Calculated properties

With r2SCAN meta-GGA, we obtain for Na3TbTl4 in R3m (remark: 4f levels left out) a calculated VBM–CBM gap of 0.0 eV.
With r2SCAN meta-GGA, we obtain for Sr₂NiGa in Cmcm, no. 63 a calculated VBM–CBM gap of 0.0 eV.
Calculations on MgGeTeO₆ in P312, no. 149 with HSE06 hybrid DFT yield a calculated VBM–CBM gap of 4.9 eV.
With r2SCAN+rVV10, we obtain for CaNbO₂N in Cc, no. 9 a calculated VBM–CBM gap of 2.4 eV. Experimentally, CaNbO2N (alloy, Pnma) has a band gap of 2.0 eV.
Calculations on AgSbS₂ in Cmc2₁, no. 36 with DD-r2SCANH with spin-orbit coupling yield a calculated VBM–CBM gap of 1.5 eV. Measurements on AgSbS2 (miargyrite, monoclinic, Cc) find a band gap of 1.72 eV (powder, diffuse reflectance spectroscopy).
With DD-r2SCANH with spin-orbit coupling, we obtain for rhombohedral PbZrO₃ in R3m, no. 160 a calculated VBM–CBM gap of 4.4 eV.
Calculations on Al₂SnAs₂ in Pnma, no. 62 with HSE06+D3 yield a calculated VBM–CBM gap of 0.6 eV.
Calculations on zincblende ZnTe with GW (G0W0@r2SCAN) yield a calculated VBM–CBM gap of 2.5 eV. In experiments on ZnTe (F-43m), the band gap is 2.25 eV (cubic, 300 K).
With HSE06 hybrid DFT, we obtain for LiNbO3-type MgGeO₃ a calculated VBM–CBM gap of 4.7 eV. In experiments on MgGeO3 (Pbca), the optical gap is 5.68 eV (polycrystal, 295 K, diffuse reflectance).
With HSE06 hybrid DFT, we obtain for ZnBe₂S₃ in Imm2, no. 44 a calculated VBM–CBM gap of 4.0 eV.
With G0W0 with spin-orbit coupling, we obtain for Zn(OH)F in Pnma, no. 62 a calculated VBM–CBM gap of 6.2 eV. In experiments on Zn(OH)F (Pna21), the optical gap is 3.25 eV (298 K, indirect transition assumed, UV-Vis Tauc plot).
Calculations on MoSBr in F4̄3m, no. 216 with HSE06 hybrid DFT yield a calculated VBM–CBM gap of 1.8 eV.
Calculations on LiMnSb in P4/nmm, no. 129 with HSE06 hybrid DFT yield a calculated VBM–CBM gap of 1.0 eV.
With HSE06 hybrid DFT, we obtain for CsBa2Ta3O10 in P4/mmm a calculated VBM–CBM gap of 3.5 eV.
With r2SCAN meta-GGA, we obtain for Hg₆(B₃O₆)(BO₃) in R3, no. 146 a calculated VBM–CBM gap of 3.1 eV.
Calculations on Sr₂PdGa₃ in P6̄m2, no. 187 with GGA-PBEsol yield a calculated VBM–CBM gap of 0.0 eV.
With HSE06 hybrid DFT, we obtain for Cd₅Sb₂Br₄ in I4̄, no. 82 a calculated VBM–CBM gap of 1.6 eV.
Calculations on Li₂RuSi in F4̄3m, no. 216 with r2SCAN meta-GGA yield a calculated VBM–CBM gap of 0.0 eV.
With r2SCAN meta-GGA, we obtain for Na₃Sn in Pm3̄m, no. 221 a calculated VBM–CBM gap of 0.0 eV.
Calculations on SrMn₂Sb₂ in P3̄m1, no. 164 with HSE06 hybrid DFT yield a calculated VBM–CBM gap of 0.9 eV.
With HSE06 hybrid DFT, we obtain for CaB₄O₇ in Pmn2₁, no. 31 a calculated VBM–CBM gap of 8.6 eV.
With r2SCAN meta-GGA, we obtain for CoBe₃ in I4/mmm, no. 139 a calculated VBM–CBM gap of 0.0 eV.
Calculations on KBa₃Bi₂H in Imm2, no. 44 with r2SCAN meta-GGA yield a calculated VBM–CBM gap of 0.8 eV.
With HSE06 hybrid DFT, we obtain for RbAl2TaO6 in R-3 a calculated VBM–CBM gap of 5.7 eV.
Calculations on Na2Sr2PbO5 in C2/m with HSE06 hybrid DFT yield a calculated VBM–CBM gap of 2.5 eV.
Calculations on RbReO₄ in I4₁/a, no. 88 with DD-r2SCANH with spin-orbit coupling yield a calculated VBM–CBM gap of 8.0 eV.
Calculations on antiperovskite Na₃OCl with HSE06+D3 yield a calculated VBM–CBM gap of 3.8 eV.
With HSE06 hybrid DFT, we obtain for PN₂H in Cc, no. 9 a calculated VBM–CBM gap of 6.1 eV.
Calculations on Pt₃PbBi₂ in R3̄m, no. 166 with r2SCAN+rVV10 yield a calculated VBM–CBM gap of 0.0 eV.
Calculations on SrBi₂Al₂O₇ in I4/mmm, no. 139 with HSE06 hybrid DFT yield a calculated VBM–CBM gap of 3.6 eV.
With r2SCAN meta-GGA, we obtain for Nb3AsTe3 in P63/m a calculated VBM–CBM gap of 0.0 eV.
Calculations on (H₃O)PbI₃ in Ama2, no. 40 with r2SCAN meta-GGA yield a calculated VBM–CBM gap of 2.8 eV.